[rev-vdW-DF2] TaV2N3 (space group P-6m2, No. 187): volume = 9 Å³ per atom
[GW (G0W0 from PBE)] ordered Ge0.25Si0.75 (space group P3m1, No. 156), +3% biaxial strain in the (0001) plane: calculated smallest direct gap = 0.621 eV
[GFN1-xTB (tight binding)] ordered W0.5Mo0.5S2 (space group Pmma, No. 51), at 2 GPa: volume = 17 Å³ per atom
[r2SCAN+rVV10] WCl6 (tungsten(VI) chloride) (space group Im-3m, No. 229): volume = 34 Å³ per atom; vs measured: WCl6 (R-3): volume = 25.50 Å³/atom (diffraction)
[DFT-r2SCAN] NiPtGeSi (space group Pm, No. 6) (remark: doubtful: it includes the strain energy of another functional's geometry): formation energy = -0.5 eV per atom
[PET-MAD-S 1.6 (machine-learned potential)] ordered Ga0.5Al0.5N (space group P3m1, No. 156), -1.5% biaxial strain in the (0001) plane: lowest optical phonon at the zone centre (negative if imaginary) = 188.0 cm⁻¹
[DFT-PBEsol] westerveldite (iron monoarsenide), +3% biaxial strain in the (001) plane, other dimensions held: magnetic moment = 0.0 μB per atom
[MACE-MPA-0 (machine-learned potential)] hexagonal BaZrSe3 (space group P63/mmc), at 2 GPa (remark: without LO-TO splitting): highest zone-center phonon = 247 cm⁻¹
[DFT-PBE] antiperovskite Co3ZnN (remark: doubtful): density = 8.111 g/cm³
[RPBE] MoSeTe, two-dimensional structure: calculated band gap = 1.2 eV
[PET-OMat-S (machine-learned potential)] Zr4Mo5Fe3 (space group C2/m, No. 12), -1% uniaxial strain along [010]: energy relative to the unstrained cell = 0.752 meV/atom, uniaxial stress, positive in tension = -1.427 GPa
[r2SCAN+D3(BJ)] rutile tin(IV) oxide, +1.2% biaxial strain in the (110) plane: volume = 12 Å³ per atom; vs measured: unstrained SnO2 (P42/mnm): volume = 11.92 Å³/atom (diffraction)
[PBE+D4] AgHF2 (silver hydrogen difluoride) (space group R-3m, No. 166): electron effective mass = 0.57 electron masses
[DFT-PBEsol] Mg2LaTaO6 (space group R-3), +1% biaxial strain in the (0001) plane: calculated band gap = 4.1 eV
[DFT-r2SCAN] Zr3TaTi4Si8 (space group Pmm2): density of states within about 0.4 eV of the Fermi level = 0.511 states/eV per atom
[DFT-PBE] Pt5InPb (space group P4/mmm, No. 123): formation energy = -0.2 eV per atom
[PBE+SOC] LaAgO2 (space group R-3m, No. 166), at 10 GPa: calculated band gap = 2.9 eV
[DFT-PBE] TiTaSi2 (space group Immm, No. 71): calculated band gap = 0.0 eV
[DFT-PBE] ordered CoGe0.5Si0.5 (space group Pmn21, No. 31): density of states within about 0.2 eV of the Fermi level = 0.528 states/eV per atom, spin polarisation near the Fermi level = -24.13 %, largest spin moment on one atom = 0.368 μB
[PBE+D3(BJ)] Au3Ag4In5 (space group P3m1, No. 156): formation energy = 0.0 eV per atom
[MACE-MPA-0 (machine-learned potential)] CuPt-type In0.5Ga0.5P, at 1.5 GPa (remark: without LO-TO splitting): highest zone-center phonon = 350 cm⁻¹; vs measured: In0.5Ga0.5P (alloy, F-43m) at ambient pressure: highest zone-centre phonon = 372 cm⁻¹ (infrared transmission)
[WC] Ga5AlP4As2 (space group P3m1, No. 156), -0.8% uniaxial strain along [11-20]: hole mass (harmonic mean over directions) = 0.166 m_e
[DFT-PBE] MgCd4Te5 (space group I-4m2): electron effective mass = 0.09 electron masses
[DFT-PBE] Li2AuSn (space group F-43m), on the lattice of Li2AuGe (remark: without LO-TO splitting): highest zone-center phonon = 405 cm⁻¹